Simulation summary

According to MACE-MPA-0 (machine-learned potential), WNi3Zn2 (P4/mmm, no. 123) has a cell volume per atom of 12.5 Å^3/atom. According to HSE12s, Ti3Ag2NiGaAl2 (Amm2, no. 38) has a cell volume per atom of 15.5 Å^3/atom. According to HSE06 hybrid DFT, Pb2Sn2HgS5 (Cm) has a cell volume per atom of 26.0 Å^3/atom. At the HSE06 hybrid DFT level, epsilon-TaN (P-62m, no. 189) shows a cell volume per atom of 11.3 Å^3/atom. Experimentally, TaN (P-62m) has a volume of 11.34 Å³/atom (diffraction). According to vdW-DF2, LaAg4In2 (I4/mmm) has a cell volume per atom of 24.8 Å^3/atom. At the PET-OMat-S (machine-learned potential) level, Ca2Pb (Fm-3m) shows a cell volume per atom of 37.1 Å^3/atom. According to GGA-PBEsol, Hf3TaAs (Pm-3m, no. 221) has a cell volume per atom of 22.6 Å^3/atom. According to BLYP, Ag4TiTe4 (I-42m) (-3% biaxial strain in the (110) plane) has a cell volume per atom of 32.0 Å^3/atom. According to DFT-LDA, rhombohedral BaTiO3 (R3m, no. 160) (at p = 4 GPa) has a cell volume per atom of 12.1 Å^3/atom. In experiments on BaTiO3 (R3m) at ambient pressure, the volume is 12.85 Å³/atom (diffraction). According to GFN1-xTB (tight binding), Sn2PbSi5 (P-42m) has a cell volume per atom of 26.7 Å^3/atom. At the GGA-PBEsol level, Ti4TaCo3 (P4/mmm) shows a cell volume per atom of 13.7 Å^3/atom. At the HSE06 hybrid DFT level, CoPt7 (Fm-3m) (remark: doubtful) shows a cell volume per atom of 14.9 Å^3/atom. According to HSE06 hybrid DFT, Mg2Y3Ag (P4/mmm, no. 123) has a cell volume per atom of 26.5 Å^3/atom. At the PET-OMAD-S (machine-learned potential) level, Au2ZnSiTe4 (I-42m, no. 121) shows a cell volume per atom of 29.0 Å^3/atom. At the DFT-LDA level, InMoO4F (C2/m) (at 3 GPa) shows a cell volume per atom of 14.0 Å^3/atom. At the r2SCAN meta-GGA level, delafossite AgInO2 (+2% strain applied along the [11-20] axis) shows a cell volume per atom of 15.0 Å^3/atom. Experiment gives unstrained AgInO2 (R-3m) a volume of 14.63 Å³/atom (diffraction). According to r2SCAN meta-GGA, ordered In0.5Ga0.5N (P-4m2, no. 115) (ε_biax = +1% in the (100) plane) has a cell volume per atom of 13.6 Å^3/atom. According to sX-LDA, Li2AlF5 (P4/mmm, no. 123) (remark: doubtful: the cell isn't fully relaxed) has a cell volume per atom of 11.1 Å^3/atom. According to GAM, ordered Si0.3Ge0.7 (R3m, no. 160) (ε_biax = -1% in the (0001) plane) has a cell volume per atom of 22.8 Å^3/atom. According to GFN1-xTB (tight binding), SnSi2 (I-4m2, no. 119) (at p = 2 GPa) has a cell volume per atom of 24.5 Å^3/atom. According to HSE06 hybrid DFT, NaGaSe2 (I-42d, no. 122) has a cell volume per atom of 26.8 Å^3/atom. According to HSE06 hybrid DFT, IrZn2Ge (P6_3/mmc, no. 194) has a cell volume per atom of 15.5 Å^3/atom. According to SevenNet-0 (machine-learned potential), Ca2AgIn (Fm-3m, no. 225) has a cell volume per atom of 27.5 Å^3/atom. At the SevenNet-0 (machine-learned potential) level, RuIrAu2 (I-4m2) shows a cell volume per atom of 16.0 Å^3/atom.